Computed values

As measured, GaSe0.5S0.5 (alloy, layered hexagonal, P63/mmc) has a highest zone-centre phonon of 340 cm⁻¹ (Raman spectroscopy). Ga2SeS in R3m was studied in SevenNet-0+D3(BJ) (machine-learned potential) (remark: without LO-TO splitting), where its highest zone-center phonon equals 306 cm-1.